{"formula": "ZnBeSiGeAs₄", "sg": "P1, no. 1", "xc": "HSE06", "theoretical energy band gap [eV]": 1.45}
{"formula": "LaCoGe3", "sg": "I4mm", "xc": "HISS", "theoretical energy band gap [eV]": 0.00, "measured": "band gap 0 eV (a metal, no gap)"}
{"formula": "GaInSSe", "sg": "R3m, no. 160", "case": "(0001) plane strained biaxially by +1.6%, remaining dimensions unchanged", "xc": "GW (G0W0@r2SCAN)", "theoretical energy band gap [eV]": 1.49}
{"formula": "PdSrSb", "sg": "P6₃/mmc, no. 194", "xc": "HSE06", "theoretical energy band gap [eV]": 0.00}
{"formula": "sodium monoxide", "sg": "Pnma, no. 62", "xc": "PBEsol", "theoretical energy band gap [eV]": 1.88}
{"formula": "NpGa2", "sg": "Fd-3m", "xc": "HSE06", "theoretical energy band gap [eV]": 0.00}
{"formula": "Cd₄SSe₂Te", "sg": "R3m, no. 160", "xc": "r2SCAN", "theoretical energy band gap [eV]": 0.41}
{"formula": "Ag2ZnSiSSe3", "sg": "Cm", "case": "+2.4% biaxial strain in the (001) plane, other dimensions held", "xc": "HSE06", "theoretical energy band gap [eV]": 1.79}
{"formula": "Mo₂CrNbC₂N₂", "sg": "P3̄m1, no. 164", "xc": "PBEsol", "theoretical energy band gap [eV]": 0.00}
{"formula": "bismuthyl fluoride", "sg": "R3̄m, no. 166", "xc": "GW (G0W0@PBE)", "theoretical energy band gap [eV]": 3.70, "measured": "BiOF (P4/nmm): band gap 3.6 eV (approximate value)"}
{"formula": "In2Ga2AsSb3", "sg": "P4mm", "xc": "HSE06", "theoretical energy band gap [eV]": 0.00}
{"formula": "LaAgRb₂Cl₆", "sg": "Fm3̄m, no. 225", "xc": "r2SCAN", "theoretical energy band gap [eV]": 3.98}
{"formula": "SnAg₂MgTe₃Se", "sg": "Cm, no. 8", "case": "Cm ordering, 50% unlike pairs", "xc": "PBE0", "theoretical energy band gap [eV]": 1.44}
{"formula": "C₄H₄Cl₂", "sg": "P1̄, no. 2", "case": "1.5 GPa", "xc": "HSE06+D3", "theoretical energy band gap [eV]": 3.43}
{"formula": "W₂BiCuO₈", "sg": "P1, no. 1", "case": "10 GPa", "xc": "TASK", "theoretical energy band gap [eV]": 0.48, "measured": "W2BiCuO8 (P1) at ambient pressure: band gap 1.8 eV (powder, UV-visible absorption)"}
{"formula": "CuS₂C₂O₆F₆", "sg": "P1̄, no. 2", "xc": "PBE0", "theoretical energy band gap [eV]": 4.03}
{"formula": "diantimony tritelluride", "sg": "P2₁/m, no. 11", "xc": "r2SCANh", "theoretical energy band gap [eV]": 0.63, "measured": "Sb2Te3 (R-3m): band gap 0.3 eV (300 K)"}
{"formula": "IrSc₃O₆", "sg": "R3̄, no. 148", "xc": "r2SCAN0", "theoretical energy band gap [eV]": 4.95}
{"formula": "Cu₅FeV₂", "sg": "P4̄m2, no. 115", "xc": "LDA", "theoretical energy band gap [eV]": 0.00}
{"formula": "TaZrHfSe₆", "sg": "P3m1, no. 156", "case": "+1% isotropic strain within the (0001) plane", "xc": "HSE06+D3(BJ)", "theoretical energy band gap [eV]": 0.00}
{"formula": "Cd₃Hg₂Se₃Te₂", "sg": "Cm, no. 8", "xc": "LDA", "theoretical energy band gap [eV]": 0.00}
{"formula": "Mg6SeS2Te3", "sg": "P31m", "case": "+1% biaxial strain in the (0001) plane, other dimensions held", "xc": "HSE06", "theoretical energy band gap [eV]": 2.45}
{"formula": "Lu₂PBi", "sg": "P4/nmm, no. 129", "xc": "HSE06", "theoretical energy band gap [eV]": 0.00}
{"formula": "Hg₂Mg₃SeTe₄", "sg": "R3m, no. 160", "case": "lattice parameters set to Cd₃Hg₂SeTe₄ values", "xc": "r2SCAN", "theoretical energy band gap [eV]": 0.70}